[LDA] B1 BaS: bulk modulus = 51 GPa; vs observed: bulk modulus 55.1 GPa (high-pressure X-ray diffraction)
[PBEsol] PbMg8Ge3 in Pm-3m: bulk modulus = 49 GPa
[PBEsol] CsCl-type TlY in Pm-3m: bulk modulus = 64 GPa
[PBEsol] AlBPSb in P3m1: bulk modulus = 91 GPa
[r2SCAN] IrCu in P4/mmm: bulk modulus = 250 GPa
[PBE] KCl: bulk modulus = 17 GPa; vs observed: bulk modulus 17.4 GPa (NaCl structure, 298 K, adiabatic)
[PBEsol] CsSbF6 in R-3: bulk modulus = 11 GPa
[LDA] Cs3NaCl4 in Pm-3m: bulk modulus = 20 GPa
[PBEsol] TaMoCAs in P3m1: bulk modulus = 250 GPa
[PET-OMAD-S (machine-learned potential)] NbTa2B6 in R-3m: bulk modulus = 264 GPa
[PET-OMAD-S (machine-learned potential)] MgGeO3 ilmenite, at 12 gigapascals: bulk modulus = 228 GPa; vs observed: MgGeO3 (ilmenite structure, R-3): bulk modulus 187 GPa (isothermal, pressure derivative assumed 4, static compression)
[PET-MAD-S 1.6 (machine-learned potential)] B2 AlRu in Pm-3m: bulk modulus = 200 GPa; vs observed: bulk modulus 208 GPa (polycrystal, experimental column of Table 8)
[PET-OMAD-S (machine-learned potential)] RuVSi in F-43m: bulk modulus = 202 GPa
[PET-OMat-S (machine-learned potential)] TiTaVC2 in R3m (remark: doubtful: the cell is unstable against strain in DFT): bulk modulus = 200 GPa
[r2SCAN] Ta2Re3 in R-3m: bulk modulus = 310 GPa
[PET-OMAD-S (machine-learned potential)] HfTaC2 in P4/mmm: bulk modulus = 268 GPa